Simulation summary

[rVV10] C10H8N2S2 (P2_1/c), at 4.5 GPa: mean atomic volume = 9 A^3/atom [measured: C10H8N2S2 (P21/c) at ambient pressure: volume 10.94 Å³/atom (153 K, diffraction)]